compound & symmetry & system & functional & remark & result & experimental value \\
\hline
Sn2Ag3Ni3 & No. 25 & - & PW91 & - & density of states within about 0.2 eV of the Fermi level 0.568 states/eV per atom & - \\
B2CS & R3m & at 1.5 GPa & DFT (PBEsol) & - & volume 8.8 Å³ per atom & - \\
CrCS & No. 31 & (001)-plane biaxial strain: -0.8% & DFT-LDA & - & computed band gap 0.00 eV & - \\
ordered CaZr0.5Ti0.5O3 & No. 99 & - & DFT (PBEsol) & - & density 4.084 g/cm³; mean distance to the nearest neighbour 2.023 Å; lattice constant a 3.899 Å; lattice constant c 8.432 Å; mean distance from the Ca site to its first shell of neighbours 2.721 Å & - \\
Ta2O5 & No. 139 & - & revPBE & doubtful: it includes the strain energy of another functional's geometry & energy relative to the Pmmn structure 108.1 meV/atom & - \\
GaSbPAs & R3m & on the lattice of GaAlPAs & SCAN & - & density of states within about 0.2 eV of the Fermi level 0.473 states/eV per atom; mean Fermi velocity 7.927 10⁵ m/s & - \\
PdNi3Ge4 & Pm & - & revPBE & - & density of states within about 0.2 eV of the Fermi level 0.328 states/eV per atom & - \\
ZrSi3O8 & No. 21 & - & DFT (PBE) & doubtful & hole mass (harmonic mean over directions) 2.916 m_e & - \\
Li4AsH & No. 88 & -2.25% strain along the [001] axis, no transverse cell relaxation & AM05 & - & electron effective mass 0.31 electron masses & - \\
LaIn3 & Pm-3m & - & r2SCAN meta-GGA & - & lattice constant a 4.767 Å; density 7.409 g/cm³; mean distance to the nearest neighbour 3.371 Å & a = 4.732 Å \\
MoTaTi2Si4 & No. 25 & (001)-plane biaxial strain: -1.5% & DFT (PBEsol) & - & volume 14.6 Å³ per atom & - \\
NbTaCN & No. 187 & (0001)-plane biaxial strain: -2% & DFT (PBEsol) & - & lattice constant a 2.918 Å; lattice constant c 11.49 Å; density 11.76 g/cm³; mean distance to the nearest neighbour 2.195 Å; shortest distance from Nb to its first shell of neighbours 2.195 Å; longest distance from Nb to its first shell of neighbours 2.237 Å & - \\
Zr2GeO6 & No. 164 & - & LAK & - & hole mass (harmonic mean over directions) 1.120 m_e & - \\
ordered Si0.5Ge0.5 & No. 166 & - & DFT (PBEsol) & - & volume 21.5 Å³ per atom & - \\
high-temperature tetragonal NbPO5 & - & +6.75% shear, axes [001] and [100] & PET-OMAD-S (machine-learned potential) & - & energy relative to the unstrained cell 6.676 meV/atom; shear stress 2.607 GPa & - \\
Al3Ga3N5P & No. 8 & (001)-plane biaxial strain: +3% & DFT (PBEsol) & - & lattice constant a 12.49 Å; lattice constant b 3.353 Å; lattice constant c 7.554 Å; density 4.266 g/cm³; mean distance to the nearest neighbour 1.959 Å; shortest distance from Al to its first shell of neighbours 1.854 Å & - \\